Simulation summary

Co6Cu (space group R-3m), -1% biaxial strain in the (0001) plane | PBEsol | calculated energy band gap: 0.00 eV
Ga2SeS (space group P63mc), +0.75% biaxial strain in the (0001) plane | r2SCAN | calculated energy band gap: 1.51 eV
Ge2SSe (space group R-3m), at 2 GPa | GW (G₀W₀@PBE) (remark: doubtful: the gap is so narrow that the bands may be crossed or inverted) | calculated energy band gap: 0.07 eV [measured: Ge2SSe (alloy, Pnma) at ambient pressure: band gap 1.38 eV (polarised absorption and photoreflectance)]
BaBe3O4 (space group P-62c), on the lattice of SrBe3O4 | r2SCAN | calculated energy band gap: 4.97 eV
InS, isolated sheet, +0.75% uniaxial strain in its plane, at right angles to a shortest lattice vector | HSE06@PBE | calculated energy band gap: 2.36 eV
rhombohedral Al4C3 (space group R-3m) | SCAN | calculated energy band gap: 1.63 eV [measured: band gap 2.0 eV (approximate value)]
Ba2SrPbHf4O12 (space group I4/mmm), -1.6% uniaxial strain along [100] | HSE06@PBE | calculated energy band gap: 5.34 eV
SnSiO4 (space group Cmmm), at 8 GPa | r2SCAN+rVV10 | calculated energy band gap: 3.45 eV